Simulation summary

[PET-MAD-S 1.6+D3(BJ) (machine-learned potential)] MgS [P6_3mc], biaxial ε_∥ = -2.25%, (11-20) plane: volume = 21.9 Å³/atom; vs experimental value: unstrained MgS (Fm-3m): volume 17.61 Å³/atom (diffraction)
[DFT-PBEsol] HgZn2Se3 [Immm], external pressure of 7.5 GPa: volume = 18.4 Å³/atom